## Rh$_3$Ir (Pm$\bar{3}$m, cubic), uniaxial strain ε = -1.5% along [001]
PBEsol results
density of states within about 0.2 eV of the Fermi level: 1.221 states/eV per atom
mean Fermi velocity: 5.222 10⁵ m/s
energy relative to the unstrained cell: 3.725 meV/atom
uniaxial stress, positive in tension: -5.827 GPa

## lithium hexafluorotantalate (LiTaF$_6$) (Fm$\bar{3}$m, cubic)
WC results
calculated smallest direct gap: 6.450 eV

## ordered Hf$_{0.75}$Ti$_{0.25}$Sn$_2$ (P422, tetragonal)
r²SCAN results
density of states within about 0.4 eV of the Fermi level: 0.490 states/eV per atom
highest zone-centre vibration of the computed cell: 236.4 cm⁻¹

## HfNbCSn (P$\bar{6}$m2, hexagonal), at the lattice parameters of VNbCSn
HSE06 results
density of states within about 0.2 eV of the Fermi level: 0.454 states/eV per atom

## MgTe (F-43m), +1.6% biaxial strain in the (001) plane
HSE06 results
calculated band gap: 3.14 eV
observed: unstrained MgTe (F-43m): band gap = 3.5 eV (quoted in the Experimental column of Table 1)

## VPdPt2 (P4/mmm)
SCAN results
remark: doubtful: it includes the strain energy of another functional's geometry
energy of mixing from VPt3 and VPd3 in the Pm-3m structure: -28.80 meV/atom

## MgLuAlO4 (Imma), +2% uniaxial strain along [010]
PBEsol results
static dielectric constant: 13.2

## magnesium selenate (MgSeO$_4$) (I$\bar{4}$, tetragonal)
r²SCAN results
mean electron effective mass: 0.67 electron masses